γ′-AlNi3 / SevenNet-l3i5 (machine-learned potential) / mean atomic volume 11.2 Å3/atom
ordered Sr0.75Ca0.25O (Pm-3m), uniaxial strain ε = +1% along [001] / r²SCAN / mean atomic volume 16.6 Å3/atom
Ni3Na2Se4 (Fmmm) / r²SCAN / mean atomic volume 20.3 Å3/atom
InCo2Ta (Fm-3m) / DFT-LDA (remark: doubtful) / mean atomic volume 13.6 Å3/atom
Al2Fe3Si (P-3m1) / WC / mean atomic volume 11.1 Å3/atom
Ru3Sc2Ta (P4/mmm) / PET-MAD-S 1.6 (machine-learned potential) / mean atomic volume 16.2 Å3/atom
Ga2Hf (Cmcm) / BEEF-vdW / mean atomic volume 18.2 Å3/atom; vs expt.: Ga2Hf (I41/amd): volume 17.36 Å³/atom (diffraction)
Ti5Ge (Cmmm) / PET-OMAD-S (machine-learned potential) / mean atomic volume 15.9 Å3/atom
ULi3O4 (I4/mmm), uniaxial strain ε = +2% along [100] / HISS / mean atomic volume 10.4 Å3/atom
FeBa2O2F2 (I4/mmm) / HSE / mean atomic volume 17.3 Å3/atom
orthorhombic AgCNS / HISS / mean atomic volume 21.6 Å3/atom; vs expt.: volume 20.16 Å³/atom (diffraction)
Y6ZnHg3In2 (I4mm) / r²SCAN / mean atomic volume 25.4 Å3/atom
Al3Rh2Nb (P4/mmm), (001) in-plane biaxial strain of +1% / OFR2 / mean atomic volume 14.3 Å3/atom
ordered Sc0.5In0.25Ga0.25N (C2/m) / PET-OMAD-S+D3(BJ) (machine-learned potential) / mean atomic volume 10.8 Å3/atom
Nb2Ba2O7 (C2/m), pressurized to 16 GPa / GGA-PBEsol / mean atomic volume 13.3 Å3/atom
Pt4Ni3Al (I4/mmm) / GGA-PBEsol / mean atomic volume 13.1 Å3/atom
NbTa2HfC4 (Pmmm) / r²SCAN / mean atomic volume 11.4 Å3/atom
AgCuGa2SeSTe2 (P1) / BEEF-vdW / mean atomic volume 26.7 Å3/atom
InGaPBi (P3m1) / r2SCAN+D3(BJ) / mean atomic volume 28.2 Å3/atom
zinc-blende CdTe (F-43m) / r2SCAN-L / mean atomic volume 35.6 Å3/atom; vs expt.: volume 34.01 Å³/atom (diffraction)
ordered In0.75Al0.25As0.5P0.5 (Cmm2) / GGA-PBEsol / mean atomic volume 25.3 Å3/atom
ScLaLi2Te4 (P2/m) / r²SCAN / mean atomic volume 29.2 Å3/atom
AlPt2Lu2 (C2/m) / HISS / mean atomic volume 19.9 Å3/atom
Zn6CdO7 (R3m) / MACE-MPA-0 (machine-learned potential) / mean atomic volume 13.0 Å3/atom
MoTi2CN2 (I4/mmm) / GGA-PBEsol / mean atomic volume 9.6 Å3/atom
ordered Cd0.25Zn0.75Se0.25Te0.75 (Amm2) / HSE / mean atomic volume 28.9 Å3/atom
PbCo2La2Si (P4mm) / N12 / mean atomic volume 21.3 Å3/atom
NiIrWMo (Fmmm) / r2SCAN+rVV10 / mean atomic volume 13.9 Å3/atom
AgAlO2 (P63/mmc) / PET-OMat-S (machine-learned potential) / mean atomic volume 11.4 Å3/atom; vs expt.: volume 11.09 Å³/atom (diffraction)
In3BP4 (Amm2) / PET-OMat-S (machine-learned potential) / mean atomic volume 22.3 Å3/atom
RhMgN (P4/mmm) / HSEsol / mean atomic volume 11.9 Å3/atom
Ti2SiGe (P2/m) / HSE / mean atomic volume 15.2 Å3/atom